Calculated properties

Mg3TaO5 in C2/m was studied in DFT-r2SCAN, where its atomic volume equals 10.8 Å3/atom.
ScTcO4 in I4_1md was studied in DFT-r2SCAN, where its atomic volume equals 11.4 Å3/atom.
Within DFT-r2SCAN, Ca2MnTaO6 in P2_1/c is found to have an atomic volume of 11.6 Å3/atom.
Within r2SCAN+rVV10, BiCu3O4 in P2_1/m is found to have an atomic volume of 12.3 Å3/atom.
MgVSiO4 in Imma was studied in DFT-HSE06, where its atomic volume equals 9.7 Å3/atom.
Within DFT-HSE06, Na5Cd2InZr2O10 in C2/m is found to have an atomic volume of 12.7 Å3/atom.
Within DFT-r2SCAN, YCuO3 in Pnma is found to have an atomic volume of 11.2 Å3/atom.
Within r2SCAN+rVV10, Ti2TaS5 in P63/mmc is found to have an atomic volume of 18.7 Å3/atom.
Within DFT-r2SCAN, dinickel boride in Fddd is found to have an atomic volume of 8.5 Å3/atom. In experiments on Ni2B (I4/mcm), the volume is 8.82 Å³/atom (diffraction).
Al2O3 in Cmc21 was studied in DFT-r2SCAN, where its atomic volume equals 13.1 Å3/atom. Experimentally, Al2O3 (R-3c) has a volume of 8.47 Å³/atom (300 K, diffraction).
Within rev-vdW-DF2, antimony arsenide in R-3m is found to have an atomic volume of 27.9 Å3/atom.
Within DFT-r2SCAN, MoCuSi2 in P4/nmm is found to have an atomic volume of 13.3 Å3/atom.
Within r2SCAN+rVV10, Zr(HPO4)F2 in Pma2 is found to have an atomic volume of 11.8 Å3/atom.
Ba3Fe4Ru2Ge6 in I4/mmm was studied in DFT-r2SCAN, where its atomic volume equals 21.5 Å3/atom.
BeHf2O4 in I4/mmm was studied in DFT-PBEsol, where its atomic volume equals 9.3 Å3/atom.
Within r2SCAN+rVV10, HfSnMoTe6 in P3 is found to have an atomic volume of 30.8 Å3/atom.